First-principles data

At the PBE level, TiNb3Ru8 [P-4m2] (on the lattice of TiNb3Co8) shows an average nearest-neighbour interatomic distance of 2.494 Å and an average of the 6 shortest interatomic distances from the Ru site of 2.369 Å.
At the HSE06@PBE level, CdGeSb2Se5 [P3m1] (+1% (0001) biaxial strain) (remark: doubtful: the step to a band edge, which was taken from another method's bands, may not hold here) shows a theoretical bandgap energy of 0.47 eV.
According to LDA, NbOCl3 [P42/mnm] (pressurized to 4.5 GPa) has a CBM effective mass of 0.90 m_e.
According to PBEsol, PbCdS2 [R-3m] has a lattice parameter a of 4.000 Å, a unit-cell edge length c of 19.54 Å, a ρ of 7.059 g/cm^3 and an average nearest-neighbour interatomic distance of 2.780 Å.
At the SevenNet-l3i5 (machine-learned potential) level, WHfN2 [P-6m2] (remark: doubtful: it relaxed to a cell whose proportions differ from the given one's by over 8%) shows a formation energy per atom of -0.86 eV atom⁻¹.
At the PBEsol level, Ga5InN6 [Cm] (-0.5% (001) biaxial strain) shows a lattice parameter a of 11.90 Å, a b-axis lattice constant of 3.216 Å, a unit-cell edge length c of 7.748 Å, a ρ of 6.355 g/cm^3, an average nearest-neighbour interatomic distance of 1.954 Å and a smallest first-neighbour distance of nitrogen of 1.915 Å.
At the r2SCAN level, W2IrPt [Pmm2] (-2.25% biaxial strain in the (100) plane) shows a mean atomic volume of 14.7 Å^3/atom.
According to PBEsol, K4PBr [R-3m] has a single-crystal elastic constant C44 of 5.91 GPa.
At the PBE level, HfCs2F6 [Fm-3m] (pressurized to 5 GPa) shows a mean atomic volume of 18.7 Å^3/atom. Experiment gives HfCs2F6 (P-3m1) at ambient pressure a volume of 19.65 Å³/atom (diffraction).
At the PBEsol level, Cu2S [Pn-3m] shows a direction-averaged hole mass mh (harmonic mean) of 0.441 m_e, a single-crystal elastic constant C11 of 79.36 GPa, a single-crystal elastic constant C12 of 77.48 GPa and a single-crystal elastic constant C44 of -1.21 GPa. Experimentally, Cu2S (α, orthorhombic) has a hole mass of 1.8 m_e.
According to PET-MAD-S 1.6 (machine-learned potential), 8H-ZnS [P63mc] has a mean atomic volume of 19.6 Å^3/atom. In the lab, it shows a volume of 19.71 Å³/atom (8-layer polytype, diffraction).
According to PBE, AuCr2RuO4 [C2/m] (remark: not the ground state) has a ρ of 8.261 g/cm^3, an average nearest-neighbour interatomic distance of 2.005 Å, a lattice parameter a of 12.41 Å, a b-axis lattice constant of 2.953 Å, a unit-cell edge length c of 5.160 Å and a lattice parameter β (conventional cell) of 97.93 °.
At the r2SCAN level, 3C-GeC shows a mean atomic volume of 12.0 Å^3/atom.
According to rev-vdW-DF2, WMoO5 [I4mm] (pressurized to 5 GPa) has a D(E) averaged from about 0.2 eV below to about 0.2 eV above EF of 0.420 states/eV per atom.
At the GFN1-xTB (tight binding) level, GaInP2 [P3m1] (applied [1-100]–[11-20] shear of +1.8%) (remark: without LO-TO splitting) shows a highest-frequency Γ mode without LO–TO splitting of 341 cm^-1. As measured, unstrained GaInP2 (alloy, F-43m) has a highest zone-centre phonon of 372 cm⁻¹ (infrared transmission).
According to PBEsol, Ni3Fe3C2 [C2] has a smallest first-neighbour distance of iron of 1.876 Å and a first-shell Fe bond distance (max.) of 1.885 Å.